Calculated properties

With PBE, we obtain for cubic Hg1 Y1 (Pm-3m) a mean atomic volume of 26.0 Å³ per atom. Experimentally, it has a volume of 24.92 Å³/atom (diffraction).